Calculations on Sr3GeSe (space group P3m1) with DFT-PBE yield a V/N of 36 Å³/atom.

With DFT-r2SCAN, we obtain for Rb2KAsF6 (space group Fm-3m) a V/N of 19 Å³/atom.

Calculations on monoclinic Ga3Al3N5As (space group Cm) (-2% biaxial strain in the (010) plane) with PET-OMat-S (machine-learned potential) yield a V/N of 12 Å³/atom.

With RPBE, we obtain for zinc blende GaBi (space group F-43m) a V/N of 35 Å³/atom.

Calculations on rhombohedral SrSnS3 (space group R3m) (at 1 GPa) with PET-OMat-S (machine-learned potential) yield a V/N of 24 Å³/atom.

With PET-OMat-S (machine-learned potential), we obtain for monoclinic Ge4Si (space group C2/m) (+1.6% biaxial strain in the (100) plane) a V/N of 24 Å³/atom.

Calculations on alpha-Zr with r²SCAN+SOC yield a V/N of 23 Å³/atom. In the lab, it shows a volume of 23.28 Å³/atom (diffraction).

Calculations on rock salt PbTe with MS2 yield a V/N of 33 Å³/atom. As measured, it has a volume of 33.36 Å³/atom (120 K, diffraction).

Calculations on tetragonal LuPtGa2 (space group P4/mmm) with DFT-PBEsol yield a V/N of 17 Å³/atom.

With DFT-r2SCAN, we obtain for B2 CoAl a V/N of 11 Å³/atom.

Calculations on InAlAs2 (space group F-43m) with PBE+D3(BJ) yield a V/N of 26 Å³/atom.

Calculations on PdCo3GeSi3 (space group Pm) with DFT-PBE yield a V/N of 13 Å³/atom.

Calculations on Ir with DFT-PBE yield a V/N of 15 Å³/atom. Experiment gives it a volume of 14.15 Å³/atom (diffraction).

Calculations on hexagonal TiMoN2 (space group P63/mmc) (at 8 GPa) with SevenNet-l3i5 (machine-learned potential) yield a V/N of 10 Å³/atom.

Calculations on tetragonal InGaN2 (space group P4/mmm) (at 5 GPa) with SevenNet-l3i5 (machine-learned potential) yield a V/N of 11 Å³/atom.

Calculations on monoclinic VTaNbC3 (space group C2/m) (C2/m order with 56% unlike pairs) with PET-OMat-S (machine-learned potential) yield a V/N of 11 Å³/atom.